monoclinic Al7 B1 N8 (Cm), Cl_i center, an ordered alloy, in the growth that favours it most, with chemical potentials relative to the elements of -1.63 eV for Cl / r2SCAN with HSE06 band edges (remark: a lower state may be missing; the host itself is unstable; the chemical potentials are unsure; an unsure finite-size correction; the guest may have taken a host atom's site; not checked against measurements) / formation energy at the VBM for charge state +3 0.13 eV
Bi_6 on H-terminated Si(100)-(2×1), one H per dimer atom, lowest form found, unreacted with the surface / rev-vdW-DF2 (remark: the same calculation in r2SCAN+rVV10 missed its lab check; rests on an intact structure that is metastable against reacting with the surface) / Eb/n relative to isolated adatoms (positive = attractive) 2.06 eV / detachment energy of one atom to an isolated adatom 2.66 eV / energy to split into supported clusters of 3 and 3 atoms 2.76 eV
gaseous TaI2⁻, triplet, anion of: tantalum diiodide / ωB97X-D3(BJ) (remark: a ground state's spin is unsure) / distance from the tantalum centre to a ligand iodine atom 2.673 Å / I–Ta–I angle 180 degrees
amorphous Ga2O3, O atom (neighbours Ga at 1.84 Å (which has 4 O), Ga at 1.87 Å (4 O), Ga at 2.08 Å (5 O); 3.33 Å from the defect) at an O vacancy (charge +2; the missing O was bonded to 3 Ga; nearest metals Ga at 2.2 Å, Ga at 2.3 Å, Ga at 2.7 Å, Ga at 3.3 Å and Ga at 3.8 Å) / r2SCAN with half a core hole (remark: such values missed their lab check; a learned potential made the glass) / oxygen K-edge absorption threshold shift ΔE relative to the same atom in the absence of the defect 0.48 eV / O K-edge XAS centroid shift vs. the same atom in the defect-free structure -0.07 eV
single Rh adatom at an A-type step on Rh(111) with In in every other edge site / r2SCAN+rVV10 (remark: this method missed its lab check on barriers; the slab's magnetism may be an artefact; the added element's arrangement is assumed) / diffusion barrier for hops on the terrace above the step 0.181 eV / energy barrier for hops parallel to the step, at its lower edge 0.695 eV / ΔEES for the hopping mechanism, ETS(descent) − ETS(terrace) 0.803 eV / Schwoebel barrier for exchange at the step edge (descent saddle less terrace saddle) 0.065 eV
CsAgCl3 (I4/mmm) / r2SCAN (remark: without dispersion, so weakly bound layers or chains may lie too far apart) / cell length a 7.253 Å / c-axis lattice parameter 10.592 Å [measured: a = 7.222, c = 10.824 Å (diffraction)]
freestanding (110)-oriented tetragonal HfO2 (P42/nmc) thin film with a thickness of 6 cation layers, indexed on a 3.6 × 3.6 × 5.2 Å cell, with 2 HCl taken up on each face per 26 Å² cell / one-shot HSE06 on r2SCAN+rVV10 orbitals and geometries (remark: this method missed its lab check; it may have no barrier to the lower form; sensitive to the arrangement of H; only metastable; the k-mesh can miss a band edge) / IP (bulk VBM, average of both sides) 9.62 eV
formation of GaF(OH)2(H2O) and Ga(OH)3(H2O) from H2O and Ga(OH)2(OGaF(OH)(H2O))(H2O) in aqueous solution, undissociated molecules at 1 mol/L in pure water, no explicit solvent / ωB97M-V/C-PCM//B3LYP-D4 (remark: checked against only a few measurements) / free-energy change ΔG from reactants to products at 25 °C 42.1 kJ mol⁻¹
the gas-phase dissociative ionization e⁻ + Mg(OH)(OMe) → Mg(OMe) + OH⁺ + 2 e⁻ / ωB97M-V//ωB97X-D3(BJ) (remark: not checked against measurements) / thermodynamic threshold (T = 0 K) 17.66 eV
reaction MoH2Cp2* + O* → MoH2(cyclo[CCHCHCHCH])(Cp)* + OH* on Mo(110) precovered with 11.4 O per nm², 1.75 nm² cell / RPBE//rev-vdW-DF2 (remark: the layer rearranges into a lower form than its reference; the layer has a lower arrangement that the search missed; the layer rearranges into a higher form than its reference, and a lower one may exist) / activation barrier with respect to the separately adsorbed reactants 1.35 eV
Cu (111), bare, reaction Ru(tmm)(CO)3 → Ru(CO)3* + tmm* (Ru(tmm)(CO)3 = tricarbonyl(trimethylenemethane)ruthenium) at a full inhibitor layer of butanethiol (bound by BuSH → C4H9S* + ½ H2; 6.1 per nm²), 1.48 nm² cell, gas at 10 Pa / transition-state theory on optB88-vdW//r2SCAN+rVV10 (remark: not checked against measurements; a surface atom is drawn up, over an unknown barrier; from a constrained structure, not a true saddle; its electronic state is in doubt; with estimated vibrations) / base-10 logarithm of the unimolecular rate constant from the adsorbed state in s⁻¹ at 250 °C -30.8
4H-carborundum, Ni_i center, 4H polytype, neutral / PBEsol (remark: from a small supercell, whose images affect the defect strongly) / Ni-C bond length (3 nearest C atoms) 1.97 Å / k_stretch(Ni–C) for the 3 nearest C atoms 9.5 eV/Å² / distance between Ni and its 4th closest C neighbour 1.99 Å / Ni–C stretching force constant for the 4th nearest C atom 8.9 eV/Å² / Ni-Si bond length (6 nearest Si atoms) 2.26 Å / k_stretch(Ni–Si) for the 6 nearest Si atoms 4.8 eV/Å²